Computed values

Q: What does PET-MAD-S 1.6 (machine-learned potential) give for monoclinic tin silicide (SnSi2) in Cm?
A: The average volume per atom is 24.6 Å^3/atom.

Task: estimate the optB88-vdW result for MnFe2Pd3Ni6 in Pmm2.
Answer: average DOS within approximately ±0.4 eV of the Fermi level 0.858 states/eV per atom, spin polarisation near the Fermi level -42.93 % and maximum local spin moment 3.465 μ_B

Task: estimate the EAM (force field) result for Fe2Co5Cu3 in P3m1.
Answer: elastic stiffness c44 46.16 GPa, VRH Poisson's ratio 0.346, longitudinal sound velocity vl (polycrystalline) 5.074 km s⁻¹, aggregate shear-wave velocity VS 2.460 km s⁻¹ and Debye temperature from elastic constants 365.5 K

Q: What does PBE give for hcp Au in P63/mmc ((11-20)-plane biaxial strain: +0.5%)?
A: The lattice parameter a is 2.924 Å, the c-axis lattice parameter is 4.898 Å, the density is 18.18 g/cm³, the nearest-neighbor distance averaged over all atoms is 2.889 Å, the shortest Au–neighbor distance in the first coordination shell is 2.889 Å and the largest Au–ligand distance in the first coordination shell is 2.975 Å.
Experiment gives unstrained Au (P63/mmc) a = 2.9, c = 4.88 Å (diffraction). Experiment gives unstrained Au (fcc, Fm-3m) a density of 19.32 g/cm³ (273 K).

Task: estimate the SevenNet-0 (machine-learned potential) result for trigonal Ti-W-Nb-Co compound TiWNb2Co8 in P3m1.
Answer: formation enthalpy -0.20 eV per atom

Q: What does PBE give for Ti3Pt3Ge2Si in C222?
A: The average volume per atom is 17.6 Å^3/atom.

Q: What does PBE give for rhombohedral Nb-V-Sn compound Nb3V3Sn2 in R32 (+1.6% (0001) biaxial strain, out-of-plane dimension fixed)?
A: The average DOS within approximately ±0.2 eV of the Fermi level is 1.310 states/eV per atom.

Q: What does PET-OMat-S (machine-learned potential) give for Ru4GeP in P4mm?
A: The formation enthalpy is -0.11 eV per atom.

Q: What does PBE0@PBE give for trigonal GeSi5C6 in P31m?
A: The computed energy band gap is 3.86 eV.

Task: estimate the LDA result for monoclinic WZnSr2O6 (+2% (001) biaxial strain, out-of-plane dimension fixed) (remark: doubtful).
Answer: strain energy 9.449 meV/atom

Task: estimate the TPSS result for trigonal cadmium mercury telluride (CdHgTe2) in P3m1 ((0001)-plane biaxial strain: -1%).
Answer: strain energy 1.479 meV/atom and mean biaxial stress (tension positive) -0.664 GPa

Task: estimate the PET-OMAD-S (machine-learned potential) result for chalcopyrite InCuS2.
Answer: average volume per atom 20.8 Å^3/atom
In the lab, it shows a volume of 21.04 Å³/atom (diffraction).

Q: What does HSE06@PBE give for a free-standing 2D crystal of zinc tungsten oxide (ZnWO4)?
A: The EA is 3.40 eV.

Q: What does PBE give for monoclinic Co-Cu-Ag-In compound CoCu2Ag3In6 in P2/m?
A: The density is 7.881 g/cm³, the nearest-neighbor distance averaged over all atoms is 2.736 Å, the lattice parameter a is 5.491 Å, the lattice constant b is 9.313 Å, the c-axis lattice parameter is 5.647 Å and the cell angle beta (conventional cell) is 119.0 °.

Q: What does PBEsol give for rhombohedral barium titanium oxide (BaTi3O6) in R32?
A: The average volume per atom is 11.7 Å^3/atom.

Task: estimate the r2SCAN result for tetragonal zinc germanide (Zn3Ge) in I4/mmm.
Answer: density 7.184 g/cm³, nearest-neighbor distance averaged over all atoms 2.794 Å, lattice parameter a 3.951 Å, c-axis lattice parameter 7.958 Å and ⟨d⟩ from the Ge site to its 12 NNs 2.801 Å